Calculated properties

According to r2SCAN, a (10-11)-oriented Fe3GaAl surface (space group R-3m) (8.3-Å-thick slab) has a density of electronic states g(E) within roughly 0.2 eV on either side of the Fermi level of 0.526 states/eV per atom, a spin polarization P close to the Fermi level of -9.38 % and a highest spin moment of any atom of 2.745 Bohr magnetons.
According to r2SCAN, a (0001)-oriented Pd2Se3 surface (space group R-3c) (8.2-Å-thick slab) has a surface energy σ of 0.33 J/m^2.
At the HSE06 level, a neutral vacancy on the palladium sublattice (VPd) (site 2 of 3) in LaPd6Cu6 (space group C2/m) (26 atoms per supercell, pure elements as reference) (remark: doubtful: it includes the strain energy of another functional's geometry) shows an E_f of 1.53 eV.
At the HSEsol level, a palladium substitutional on hafnium (PdHf) in B1 HfC (25% Pd doping) shows a density of electronic states g(E) within roughly 0.4 eV on either side of the Fermi level of 0.293 states/eV per atom.
At the LAK level, a neutral aluminum-on-antimony antisite defect (AlSb) in InAlPSb (space group P3m1) (36 atoms per supercell, pure elements as reference) (remark: doubtful: it includes the strain energy of another functional's geometry) shows an E_f of 0.95 eV.
According to PET-OMAD-S+D3(BJ) (machine-learned potential), In4GaAs3Sb2 (space group Cm) has a heat of formation of -0.07 eV/atom.
According to PBEsol, Nb3Au2 (space group I4/mmm) has a unit cell dimension a of 3.372 Å and a cell length c of 15.18 Å. Experiment gives it a = 3.38, c = 15.18 Å (diffraction).
According to PBEsol, a (110)-oriented orthorhombic IrSi surface (8.4-Å-thick slab) has a density of electronic states g(E) within roughly 0.2 eV on either side of the Fermi level of 0.457 states/eV per atom.